First-principles data

[r²SCAN] Ca2AgBiS4 in Fmm2: refractive index n_a (E ∥ a) = 3.171, refractive index for polarisation parallel to the b-axis = 2.853, n (E ∥ c) = 3.035
[r²SCAN] molybdenum ditelluride (MoTe2) in P-6m2: refractive index n_⊥ for polarisation normal to c = 4.256, n (E ∥ c) = 2.653; vs measured: MoTe2 (2H, P63/mmc): refractive index 4.84 (at 1550 nm, in the basal plane, spectroscopic ellipsometry), refractive index 3.3 (at 1550 nm, along c, spectroscopic ellipsometry)
[r²SCAN] BeCdSn2P4 in I-4: refractive index n_⊥ for polarisation normal to c = 3.215, n (E ∥ c) = 3.222
[r²SCAN] BaIn(BF4)F2 in P1: refractive index for light polarized at θ = 52° from z and φ = −67° from x = 1.590, refractive index for light polarized at θ = 50° from z and φ = 64° from x = 1.597, refractive index for light polarized at θ = 63° from z and φ = 179° from x = 1.615
[r2SCAN and r2SCAN+U] Ba1 Ni2 O6 Sr1 in P-6m2: refractive index n_⊥ for polarisation normal to c = 2.110, n (E ∥ c) = 2.820
[r²SCAN] Cl3 La4 N1 S3 in P63mc: refractive index n_⊥ for polarisation normal to c = 2.250, n (E ∥ c) = 2.324
[r²SCAN] tetragonal silver cadmium iodide in I-42m: refractive index n_⊥ for polarisation normal to c = 2.120, n (E ∥ c) = 2.126
[r²SCAN] neodymium oxytungstate (Nd2WO6) in P212121: refractive index n_a (E ∥ a) = 2.109, refractive index for polarisation parallel to the b-axis = 2.075, n (E ∥ c) = 2.080
[r²SCAN] Cd1 Sn1 Te4 Tl2 in I-42m: refractive index n_⊥ for polarisation normal to c = 3.363, n (E ∥ c) = 3.529
[r²SCAN] O12 P3 Sb1 Ti1 in R3c: refractive index n_⊥ for polarisation normal to c = 1.769, n (E ∥ c) = 1.735
[r²SCAN] La2AgAlS5 in Cmc21: refractive index n_a (E ∥ a) = 2.656, refractive index for polarisation parallel to the b-axis = 2.635, n (E ∥ c) = 2.634
[r2SCAN and r2SCAN+rVV10] Ag1 Al1 Cd2 Te4 in I-42m: refractive index n_⊥ for polarisation normal to c = 2.749, n (E ∥ c) = 2.735
[r2SCAN and r2SCAN+rVV10] F1 Ge1 N1 in Cmc21: refractive index n_a (E ∥ a) = 1.933, refractive index for polarisation parallel to the b-axis = 1.650, n (E ∥ c) = 1.914
[r²SCAN] sodium tetrahydroxyborate (NaB(OH)4) in P212121: refractive index n_a (E ∥ a) = 1.495, refractive index for polarisation parallel to the b-axis = 1.523, n (E ∥ c) = 1.512; vs measured: NaB(OH)4 (P-1): refractive index 1.484 (at 589 nm, greatest principal value)
[r²SCAN] La4Ge3S12 in R3c: refractive index n_⊥ for polarisation normal to c = 2.530, n (E ∥ c) = 2.539
[r²SCAN] Hg1 S3 Zn2 in Fdd2: refractive index n_a (E ∥ a) = 2.543, refractive index for polarisation parallel to the b-axis = 2.530, n (E ∥ c) = 2.514
[r²SCAN] Ag3 F7 Zr1 in Cm: refractive index for light polarized at θ = 61° from z and φ = 0° from x = 1.699, refractive index for polarisation parallel to the b-axis = 1.718, n (E ∥ c) = 1.734
[r²SCAN] La3AgSnS7 in P63: refractive index n_⊥ for polarisation normal to c = 2.614, n (E ∥ c) = 2.603
[r²SCAN] La1 N4 Nb1 Sr2 in Pmn21: refractive index n_a (E ∥ a) = 2.416, refractive index for polarisation parallel to the b-axis = 2.266, n (E ∥ c) = 2.375
[r²SCAN] MgZnO2 in I-42d: refractive index n_⊥ for polarisation normal to c = 1.846, n (E ∥ c) = 1.858
[r²SCAN] silicon diselenide (SiSe2) in I-42d: refractive index n_⊥ for polarisation normal to c = 2.438, n (E ∥ c) = 2.459
[r²SCAN] Cu4 P10 Sn1 in R3m: refractive index n_⊥ for polarisation normal to c = 3.830, n (E ∥ c) = 3.686
[r²SCAN] molybdenum dibromide dioxide (MoO2Br2) in Cc: refractive index for polarisation parallel to the b-axis = 2.172, refractive index for light polarized at θ = 13° from z and φ = 180° from x = 2.306, refractive index for light polarized at θ = 77° from z and φ = 0° from x = 2.436
[r²SCAN] As1 Ca2 P1 Zn1 in Cmc21: refractive index n_a (E ∥ a) = 3.003, refractive index for polarisation parallel to the b-axis = 2.951, n (E ∥ c) = 2.943